DFT results

(101)-oriented PtFe4 surface (I4/m) by r2SCAN meta-GGA => surface formation energy 2.3 J m⁻²
Sn2CuAs3 (Cc) by r2SCAN meta-GGA => bulk modulus B 63 GPa
SbSeBr (Pnma), (103) surface by r2SCAN+rVV10 => surface formation energy 0.3 J m⁻²
Ni2P2O7 (C2/m) by r2SCAN+U+rVV10 => average volume per atom 10 A^3/atom; vs measured: Ni2P2O7 (P21/c): volume = 10.42 Å³/atom (diffraction)
YCuTe2 (P2/m) by HSE06 hybrid DFT => calculated Eg 0.8 eV; vs measured: YCuTe2 (low-temperature trigonal, P-3m1): band gap = 0.6 eV (ceramic)
LuGaB2O6 (R-3) by r2SCAN meta-GGA => magnetic moment per atom 0.0 μ_B/atom
MoMgF6 (R-3) by r2SCAN+U => bulk modulus B 22 GPa
MgMoN2 (P63/mmc) by AFQMC on cohesion (with the RPA's size correction) => E_coh (AFQMC) 5.53 eV/atom, proportion of the cohesion energy arising from correlation effects 65.6 %